{"formula": "HgTiNSb", "sg": "P3m1", "case": "pressurized to 8 GPa", "xc": "GGA-PBE", "volume change [%]": -15.19}
{"formula": "VHI", "sg": "P63/mmc", "case": "pressurized to 4 GPa", "xc": "GGA-PBEsol", "total magnetic moment per atom [μ_B/atom]": 1.0}
{"formula": "KCrP2O7", "sg": "C2", "xc": "r2SCAN meta-GGA", "remark": "doubtful: it includes the strain energy of another functional's geometry", "E_form [eV per atom]": -2.5}
{"formula": "CuAlCr4S8", "sg": "F-43m", "case": "at 6 GPa", "xc": "GGA-PBE", "volume [Å3/atom]": 17}
{"formula": "sodium carbide (NaC)", "sg": "I41/acd", "experimental value": "volume = 18.01 Å³/atom (diffraction)", "xc": "PET-OMat-S (machine-learned potential)", "volume [Å3/atom]": 18}
{"formula": "MgZnZr2O6", "sg": "R3", "xc": "MACE-MPA-0 (machine-learned potential)", "arithmetic mean of the Voigt and Reuss shear moduli [GPa]": 66.70, "VRH Young's modulus [GPa]": 172.5, "single-crystal elastic constant C11 [GPa]": 253.4, "single-crystal elastic constant C12 [GPa]": 113.7, "single-crystal elastic constant C13 [GPa]": 82.69, "single-crystal elastic constant C33 [GPa]": 200.2}
{"formula": "Sr2TiRuO6", "sg": "P4/mmm", "case": "biaxially strained by +2.4% in the (001) plane", "xc": "GGA-PBEsol", "strain along the (001) plane normal [%]": -1.358}
{"formula": "ScAlAs2", "sg": "Pnma", "xc": "MACE-MPA-0 (machine-learned potential)", "remark": "without LO-TO splitting", "highest optical phonon frequency at Γ [cm⁻¹]": 285}
{"formula": "Li2ScTaSe4", "sg": "P2/m", "xc": "GGA-PBE", "density of states within about 0.2 eV of the Fermi energy [states/eV per atom]": 0.416}
{"formula": "LaRh2InSb", "sg": "I4mm", "xc": "DFT-LDA", "calculated Eg [eV]": 0.0}
{"formula": "gold(I) iodide (AuI)", "case": "two-dimensional (2D) nanosheet", "xc": "GGA-PBE", "remark": "doubtful", "me* [mₑ]": 1.46}
{"formula": "chromium thiophosphate (CrPS4)", "sg": "C2/m", "case": "ferromagnetic order", "experimental value": "CrPS4 (C2/m): ordered moment = 2.8 μB (for Cr, 3 K, neutron powder diffraction)", "xc": "optB88-vdW", "maximum local spin moment [Bohr magnetons]": 2.950}
{"formula": "Zr2Nb3N5", "sg": "R-3m", "xc": "GGA-PBE", "E_form [eV per atom]": -1.3}
{"formula": "Zr3S2Se4", "sg": "C2/m", "xc": "HSE06 hybrid DFT", "calculated minimum direct band gap [eV]": 1.719}
{"formula": "ordered Hf0.2Ti0.8N", "sg": "R-3m", "case": "biaxially strained by +2% in the (0001) plane", "xc": "GGA-PBEsol", "volume [Å3/atom]": 10}
{"formula": "VNbO4", "sg": "Cmmm", "case": "pressurized to 4 GPa", "xc": "GGA-PBEsol", "density of states within about 0.2 eV of the Fermi energy [states/eV per atom]": 0.555, "spin polarisation in the vicinity of the Fermi level [%]": 82.22, "maximum local spin moment [Bohr magnetons]": 1.456}
{"formula": "gadolinium oxyselenide (Gd2O2Se)", "sg": "I4/mmm", "xc": "GGA-PBEsol", "lowest optical-branch frequency at the BZ center (negative for an imaginary mode) [cm⁻¹]": 64.42}
{"formula": "TiPdSi2", "sg": "Pmn21", "xc": "GGA-PBE", "lattice parameter along the a axis [angstrom]": 3.916, "lattice parameter b [angstrom]": 5.865, "unit-cell edge length c [angstrom]": 5.082, "mass per unit volume [g/cc]": 5.987, "mean nearest-neighbour distance [angstrom]": 2.549, "shortest Ti–X distance (X in the first shell) [angstrom]": 2.609}
{"formula": "phosphorus tribromide (PBr3)", "sg": "P63", "experimental value": "PBr3 (Pnma): density = 3.47 g/cm³ (from unit cell)", "xc": "r2SCAN+D3(BJ)", "mass per unit volume [g/cc]": 3.368, "mean nearest-neighbour distance [angstrom]": 2.237, "lattice parameter along the a axis [angstrom]": 6.644, "unit-cell edge length c [angstrom]": 6.982, "mean distance between the Br site and its first-shell neighbors [angstrom]": 2.237}
{"formula": "YGaAl2O6", "sg": "R3", "xc": "GGA-PBEsol", "calculated Eg [eV]": 4.3}
{"formula": "rock-salt aluminum phosphide", "sg": "Fm-3m", "xc": "optB88-vdW", "density of states within about 0.2 eV of the Fermi energy [states/eV per atom]": 0.344, "average electron speed at the Fermi level [10⁵ m/s]": 6.278}
{"formula": "SnSi2O6", "sg": "C2", "case": "+2% uniaxial strain along [001]", "xc": "GGA-PBEsol", "distance from silicon to the furthest atom in its first coordination sphere [angstrom]": 1.637, "average transverse strain [%]": -0.470}
{"formula": "CdTiO2Te", "sg": "P4/mmm", "xc": "GGA-PBEsol", "E_form [eV per atom]": -1.5}
{"formula": "MnPtSb", "sg": "P42/mmc", "experimental value": "MnPtSb (F-43m): volume = 19.96 Å³/atom (diffraction)", "xc": "rev-vdW-DF2", "volume [Å3/atom]": 20}